DFT results

triclinic HgAsS3 (#2) | HSE | calculated E_g 2.31 eV
orthorhombic Zn4SbBr5 (#25) | r2SCAN+rVV10 | calculated E_g 0.72 eV
monoclinic Ca2C2AsN3 (#5) | optB86b-vdW | calculated E_g 0.58 eV
UTc2 (R-3m) | r²SCAN | calculated E_g 0.00 eV
cubic Ba3PCl3 (#221) | HSE | calculated E_g 1.69 eV
orthorhombic PdMg2 (#62) | r²SCAN | calculated E_g 0.00 eV
Rb(AsF3)(BF4) (R3) | DD-r2SCANH with spin-orbit coupling | calculated E_g 11.54 eV
MgTa2O6 (P42/mnm) | GW (G₀W₀@r2SCAN) | calculated E_g 4.80 eV; vs lab value: band gap 4.28 eV (absorption edge in optical transmission)
monoclinic BaAsS3 (#14) | HSE | calculated E_g 3.26 eV
monoclinic mercuric tungstate (#13) | G0W0 with spin-orbit coupling | calculated E_g 3.37 eV
rhombohedral PtSe (#148) | r²SCAN | calculated E_g 0.00 eV
cubic AlCuSc2 (#225) | r2SCAN+rVV10 | calculated E_g 0.00 eV
hexagonal SnCdNa2 (#194) | HSE | calculated E_g 0.00 eV
KY(TeO3)2 (P21/c) | HSE | calculated E_g 4.79 eV
Sr7ClF13 (P-6) | HSE | calculated E_g 7.91 eV
orthorhombic antimony selenide bromide (#62) | HSE06+D3 | calculated E_g 1.81 eV; vs lab value: band gap 1.92 eV (single crystal, photoconductivity spectrum)
rhombohedral Ca2PoI2 (#166) | HSE06+D3 | calculated E_g 3.03 eV
Cd3ZnGe4O12 (R-3) | DD-r2SCANH with spin-orbit coupling | calculated E_g 4.62 eV
rhombohedral RbGeF3 (#160) | HSE | calculated E_g 5.33 eV
Tl4IBr3 (Im-3m) | HSE | calculated E_g 2.26 eV
orthorhombic ordered Sn0.5Ge0.5Br2 (#52) | r2SCAN+rVV10 | calculated E_g 2.42 eV
IrTe3 (R-3c) | HSE | calculated E_g 0.00 eV
tetragonal BeAs (#129) | r2SCAN+rVV10 | calculated E_g 0.00 eV
antifluorite dipotassium telluride | DD-r2SCANH with spin-orbit coupling | calculated E_g 3.90 eV
tetragonal Al2CaTe4 (#125) | HSE | calculated E_g 1.98 eV
Sr3SiO (Pnma) | r2SCAN+rVV10 | calculated E_g 0.48 eV; vs lab value: band gap 0.84 eV (powder, diffuse reflectance)
monoclinic Cr2Cs2O7 (#12) | HSE | calculated E_g 3.91 eV
tetragonal NbCdO3 (#98) | r²SCAN | calculated E_g 2.85 eV
B2O3 (I-43d) | r²SCAN | calculated E_g 8.61 eV; vs lab value: B2O3 (amorphous): optical gap 7.2 eV (UV absorption edge)
RbSeO2F (P31), no spin | r²SCAN | calculated E_g 3.77 eV
monoclinic sodium metaantimonite (#15) | evGW0 | calculated E_g 3.28 eV
cubic antimony sesquioxide | HSE | calculated E_g 4.34 eV; vs lab value: band gap 4.2 eV (senarmontite)